Calculations on PtTe5 (No. 65) (external pressure of 3 GPa) with r2SCAN+rVV10 yield a cell parameter a of 3.963 angstrom, a cell length b of 14.16 angstrom, a unit cell dimension c of 5.924 angstrom, a theoretical density of 8.322 g/cm³, a ⟨dNN⟩ of 2.830 angstrom and a smallest first-neighbour distance of tellurium of 2.676 angstrom.

Calculations on RbAgO2 (No. 15) with r²SCAN yield a cell parameter a of 6.948 angstrom, a cell length b of 9.148 angstrom, a unit cell dimension c of 5.805 angstrom, a theoretical density of 4.270 g/cm³, a ⟨dNN⟩ of 2.213 angstrom and a lattice angle β of the conventional cell of 108.2 degrees.

Calculations on ZrS2 (No. 166) ((0001) biaxial strain, ε = +0.5%) with r2SCAN+D3(BJ) yield a cell parameter a of 3.692 angstrom, a unit cell dimension c of 52.82 angstrom, a theoretical density of 3.723 g/cm³, a ⟨dNN⟩ of 2.567 angstrom, a smallest first-neighbour distance of sulfur of 2.567 angstrom and a longest S bond length in the first coordination shell of 2.567 angstrom. As measured, unstrained ZrS2 (phase not stated) has a density of 3.87 g/cm³ (hexagonal).

With r²SCAN, we obtain for Y6Ge3Se2S (No. 12) ((001) biaxial strain, ε = +1.5%) a cell parameter a of 7.222 angstrom, a cell length b of 12.51 angstrom, a unit cell dimension c of 7.090 angstrom, a theoretical density of 5.189 g/cm³, a ⟨dNN⟩ of 2.897 angstrom and a smallest first-neighbour distance of sulfur of 2.944 angstrom.

Calculations on LaVO4 (No. 88) (external pressure of 1.5 GPa) with r²SCAN yield a cell parameter a of 5.182 angstrom, a unit cell dimension c of 11.90 angstrom, a theoretical density of 5.277 g/cm³ and a ⟨dNN⟩ of 1.848 angstrom.

With r²SCAN, we obtain for CaF2-type NiSi2 ((111) biaxial strain, ε = +2.4%) a cell parameter a of 5.443 angstrom, a theoretical density of 4.735 g/cm³, a ⟨dNN⟩ of 2.324 angstrom, a smallest first-neighbour distance of silicon of 2.324 angstrom, a longest Si bond length in the first coordination shell of 2.368 angstrom and a strain component in the direction normal to (111) of -1.523 %. Measurements on unstrained NiSi2 (cubic Fm-3m) find a = 5.406 Å (diffraction). Measurements on unstrained NiSi2 (cubic, Fm-3m) find a density of 4.83 g/cm³ (298 K).

Calculations on NiGe2 (No. 225) with r²SCAN yield a cell parameter a of 5.684 angstrom, a theoretical density of 7.378 g/cm³, a ⟨dNN⟩ of 2.461 angstrom and an average distance from Ge to its 4 nearest neighbors of 2.461 angstrom.

Calculations on AlBN2 (P-4m2) (at 5 GPa) with r²SCAN yield a cell parameter a of 2.784 angstrom, a unit cell dimension c of 4.092 angstrom, a theoretical density of 3.446 g/cm³, a ⟨dNN⟩ of 1.685 angstrom, a smallest first-neighbour distance of boron of 1.638 angstrom and a longest B bond length in the first coordination shell of 1.638 angstrom.